{"formula": "trigonal ZrY2N3", "sg": "P-3m1", "xc": "DFT-r2SCAN", "incompressibility [GPa]": 200}
{"formula": "hexagonal Ti5P3", "sg": "P63/mcm", "xc": "DFT-r2SCAN", "formation energy per atom [eV atom⁻¹]": -1.21}
{"formula": "tetragonal PtLaSi", "sg": "I41md", "xc": "DFT-r2SCAN", "cell volume per atom [Å3/atom]": 22.2}
{"formula": "cubic Ni7O8", "sg": "Fm-3m", "xc": "DFT-r2SCAN", "formation energy per atom [eV atom⁻¹]": -1.16}
{"formula": "rosiaite-type MnSb2O6", "xc": "DFT-HSE06", "largest local moment [μB]": 4.39, "net magnetization [T]": 0.00, "energy change from FM to the most stable non-FM ordering [meV per magnetic atom]": -3, "expt.": "saturation moment per atom = 0.5444 μB (powder, in a saturating field, 2.4 K, pulsed-field magnetisation up to 25 T); MnSb2O6 (trigonal chiral P321): ordered moment = 4.6 μB (for Mn, 2.6 K, neutron powder diffraction)"}
{"formula": "CdAlBiTe", "sg": "R3m", "xc": "r²SCAN+rVV10", "cell volume per atom [Å3/atom]": 33.0}
{"formula": "monoclinic Al2CaO4", "sg": "C2", "xc": "the RPA on formation and cohesion (on r²SCAN's orbitals)", "compound formation energy from RPA total energies [eV atom⁻¹]": -3.36, "cohesive energy E_coh from ACFDT-RPA [eV atom⁻¹]": 5.90, "expt.": "Al2CaO4 (P21/c): formation enthalpy = -2327 kJ/mol (298 K)"}
{"formula": "PdSe", "sg": "P42/m", "xc": "r²SCAN+rVV10", "density [g/cm^3]": 7.78, "energy relative to the most stable decomposition products [meV atom⁻¹]": -15, "cohesive energy of the solid [eV atom⁻¹]": 3.95, "electronic DOS g(EF) [per eV per atom]": 0.05, "expt.": "density = 7.8 g/cm³"}
{"formula": "orthorhombic Ga2ZnPt5", "sg": "Cmmm", "xc": "DFT-r2SCAN", "density [g/cm^3]": 16.68, "energy relative to the most stable decomposition products [meV atom⁻¹]": 2, "cohesive energy of the solid [eV atom⁻¹]": 5.03, "electronic DOS g(EF) [per eV per atom]": 0.14}
{"formula": "orthorhombic Al2SrSe4", "sg": "Cccm", "xc": "DFT-HSE06", "computed bandgap [eV]": 4.04}
{"formula": "ScCo2Si2", "sg": "I4/mmm", "xc": "r²SCAN+DMFT at 600 K with a fixed double counting", "magnetic-ion share of the DMFT DOS at the gap edge where that share is smaller (0 if gapless or if a wide band sets the gap) [%]": 0.00}
{"formula": "cubic Fe20Mg3B6", "sg": "Fm-3m", "xc": "DFT-r2SCAN", "computed bandgap [eV]": 0.00}
{"formula": "trigonal Ca2BaO3", "sg": "P-3m1", "xc": "DFT-HSE06", "computed bandgap [eV]": 3.85}
{"formula": "orthorhombic CoOF", "sg": "Pmn21", "xc": "r²SCAN+U", "incompressibility [GPa]": 165}
{"formula": "AlB2-type Ga2Ba", "case": "(10-12) surface", "xc": "r²SCAN+rVV10", "surface energy per unit area [J/m2]": 0.94}
{"formula": "trigonal V4Ti2O9", "sg": "P-3c1", "case": "transition: Néel", "xc": "HSE06 fit to orders, Monte Carlo", "Néel temperature from HSE06 energy mapping [K]": 355}
{"formula": "monoclinic Tl2S3", "sg": "Cc", "case": "(101) surface", "xc": "r²SCAN+rVV10", "surface energy per unit area [J/m2]": 0.36}
{"formula": "monoclinic Nb2Ti3C4", "sg": "C2/m", "xc": "r²SCAN+DMFT at 600 K with a fixed double counting, paramagnetic", "energy gap from paramagnetic DMFT [eV]": 0.0, "DMFT mass enhancement": 1.08, "DMFT electronic specific heat coefficient per formula unit [mJ/(mol K²)]": 6.7, "maximum root-mean-square z component of the instantaneous local moment in DMFT [μB]": 1.66, "largest long-lived local moment of the paramagnet along a single axis from dynamical mean-field theory [μB]": 0.06}
{"formula": "ZnF2", "sg": "Pbcn", "xc": "DFT-r2SCAN", "G-modulus [GPa]": 36, "Young's modulus [GPa]": 96, "expt.": "ZnF2 (P42/mnm): shear modulus = 39.4 GPa"}
{"formula": "orthorhombic Pd2MgCa2", "sg": "Immm", "xc": "DFT-r2SCAN", "incompressibility [GPa]": 59}
{"formula": "trigonal TiHf2C3", "sg": "P-3m1", "xc": "DFT-r2SCAN", "density [g/cm^3]": 10.40, "energy relative to the most stable decomposition products [meV atom⁻¹]": 40, "cohesive energy of the solid [eV atom⁻¹]": 7.72, "electronic DOS g(EF) [per eV per atom]": 0.13}
{"formula": "Zr2CN", "sg": "R-3m", "xc": "DFT-r2SCAN", "cell volume per atom [Å3/atom]": 12.6}
{"formula": "tetragonal SnHgRb2Te4", "sg": "I-42m", "xc": "AFQMC on cohesion (against r²SCAN)", "auxiliary-field quantum Monte Carlo correction to the cohesive energy [eV atom⁻¹]": 0.06}
{"formula": "orthorhombic ZrSbSe", "sg": "Immm", "xc": "r²SCAN+rVV10", "total magnetic moment per atom [μB/atom]": 0.00}
{"formula": "tetragonal BeTa2", "sg": "I4/mcm", "case": "(321) surface", "xc": "DFT-r2SCAN", "surface energy per unit area [J/m2]": 3.09}
{"formula": "rock-salt LuBi", "sg": "Fm-3m", "xc": "DFT-r2SCAN", "incompressibility [GPa]": 61}
{"formula": "Tl-1201 (TlSr2CuO5)", "sg": "P4/mmm", "case": "(110) surface", "xc": "DFT-r2SCAN", "surface energy per unit area [J/m2]": 0.83}
{"formula": "monoclinic Mg6Se5S", "sg": "C2/m", "xc": "r²SCAN+rVV10", "density [g/cm^3]": 4.00, "energy relative to the most stable decomposition products [meV atom⁻¹]": 6, "cohesive energy of the solid [eV atom⁻¹]": 3.79}
{"formula": "orthorhombic NbCaO3", "case": "(012) surface", "xc": "DFT-r2SCAN", "remark": "perhaps lowered by a distortion", "surface energy per unit area [J/m2]": 1.29}
{"formula": "orthorhombic Ru2CaGeN", "sg": "Cmcm", "case": "(112) surface", "xc": "DFT-r2SCAN", "surface energy per unit area [J/m2]": 1.33}
{"formula": "monoclinic As2Se3", "sg": "P21/c", "xc": "r²SCAN+rVV10", "formation energy per atom [eV atom⁻¹]": -0.14, "expt.": "formation enthalpy = -102.5 kJ/mol (monoclinic, 298.15 K)"}
{"formula": "hexagonal Ga3IrEu2", "sg": "P63/mmc", "xc": "DFT-r2SCAN", "incompressibility [GPa]": 79}